Ce1 Hf7 O16 [#1] by DFT (r2SCAN) → electronic permittivity 5.03, ionic permittivity 19.4, refractive index 2.24, birefringence 0.051, reflectance below the gap 0.147, electronic polarisability 37.7 Å³ per formula unit
Ba1 La2 Ni1 O5 [#71] by hybrid DFT (HSE06) → electronic permittivity 4.27, refractive index 2.07, birefringence 0.050, reflectance below the gap 0.121, electronic polarisability 17.3 Å³ per formula unit
B1 cesium chloride by r²SCAN and r²SCAN+rVV10 → electronic permittivity 2.37, ionic permittivity 2.68, refractive index 1.54, birefringence 0.000, reflectance below the gap 0.045, electronic polarisability 6.20 Å³ per formula unit [observed: refractive index = 1.534 (at 589 nm, 6-coordinate polymorph); CsCl (Pm-3m): electronic permittivity = 2.6 (table mostly at 300 K)]
Ba4 Fe1 O8 Ru1 [#65] by hybrid DFT (HSE06) → electronic permittivity 4.96, refractive index 2.23, birefringence 0.098, reflectance below the gap 0.145, electronic polarisability 29.4 Å³ per formula unit
BaGe<sub>4</sub>O<sub>9</sub> (barium tetragermanate) [#150] by DFT (r2SCAN) → electronic permittivity 3.24, ionic permittivity 7.28, refractive index 1.80, birefringence 0.020, reflectance below the gap 0.082, electronic polarisability 19.0 Å³ per formula unit [observed: refractive index = 1.797 (at 589 nm, in the basal plane, polarizing microscope)]
Na2MoO4 [Fd-3m] by DFT (r2SCAN) → electronic permittivity 2.81, ionic permittivity 3.13, refractive index 1.68, birefringence 0.000, reflectance below the gap 0.064, electronic polarisability 8.36 Å³ per formula unit [observed: refractive index = 1.714]
La2 O4 Sr1 [#227] by DFT (r2SCAN) → electronic permittivity 3.60, ionic permittivity 13.3, refractive index 1.90, birefringence 0.000, reflectance below the gap 0.096, electronic polarisability 15.2 Å³ per formula unit
Y2Pt2O7 [Fd-3m] by DFT (r2SCAN) → electronic permittivity 6.37, ionic permittivity 7.82, refractive index 2.52, birefringence 0.000, reflectance below the gap 0.187, electronic polarisability 20.2 Å³ per formula unit
Y3Si5ON9 [Pbcm] by hybrid DFT (HSE06) → electronic permittivity 4.49, refractive index 2.12, birefringence 0.026, reflectance below the gap 0.129, electronic polarisability 27.5 Å³ per formula unit
Ba2 Nb6 O21 Te2 [#12] by DFT (r2SCAN) (remark: has imaginary modes) → electronic permittivity 4.83, refractive index 2.20, birefringence 0.128, reflectance below the gap 0.140, electronic polarisability 61.3 Å³ per formula unit, highest polar longitudinal frequency 962 cm-1
Lu<sub>2</sub>O<sub>3</sub> (lutetium(III) oxide) [#167] by hybrid DFT (HSE06) → electronic permittivity 3.73, refractive index 1.93, birefringence 0.048, reflectance below the gap 0.101, electronic polarisability 7.73 Å³ per formula unit [observed: Lu2O3 (Ia-3): electronic permittivity = 4, refractive index = 1.9349 (at 589 nm)]
BaNb2Xe5F22 [Fmmm] by DFT (r2SCAN) → electronic permittivity 2.33, ionic permittivity 4.08, refractive index 1.53, birefringence 0.115, reflectance below the gap 0.044, electronic polarisability 42.7 Å³ per formula unit